We ran PET-MAD-S 1.6 (machine-learned potential) on clausthalite (PbSe) and found that its volume is 29.6 Å^3/atom. When it is measured, the volume is 28.67 Å³/atom (298 K, diffraction).

When HfAuGe [#139] is calculated with DFT-PBEsol, the volume is 17.7 Å^3/atom.

When MnFe2 [#69] (+0.8% (010) biaxial strain) is calculated with DFT-PBE, the volume is 11.3 Å^3/atom.

When Fe2PtMn9 [P4/mmm] is calculated with MACE-MPA-0 (machine-learned potential), the volume is 11.8 Å^3/atom.